r2SCAN gives ordered CdS₀.₈Se₀.₂ (Cm) ((010)-plane biaxial strain: +3%) a directional harmonic mean hole mass ⟨1/m_h*⟩⁻¹ of 0.344 m_e, an energy relative to the unstrained structure of 12.14 meV atom⁻¹ and a mean in-plane stress (negative in compression) of 2.639 GPa.
LAK gives K₃InCl₆ (Fm3̄m) (at 1.5 gigapascals) (remark: doubtful) a directional harmonic mean hole mass ⟨1/m_h*⟩⁻¹ of 1.939 m_e.
GFN1-xTB (tight binding) predicts that SnSi₅C₆ (P3m1) (uniaxial strain ε = -1.5% along [112̄0]) has a directional harmonic mean hole mass ⟨1/m_h*⟩⁻¹ of 1.167 m_e, an energy relative to the unstrained structure of 2.898 meV atom⁻¹ and a longitudinal stress in uniaxial tension (+) or compression (−) of -5.373 GPa.
GFN1-xTB (tight binding) gives 2H-tungsten diselenide a directional harmonic mean hole mass ⟨1/m_h*⟩⁻¹ of 0.770 m_e. Experimentally, WSe2 (monolayer, P63/mmc) has a hole mass of 0.45 m_e (monolayer, temperature dependence of Shubnikov-de Haas oscillation amplitude).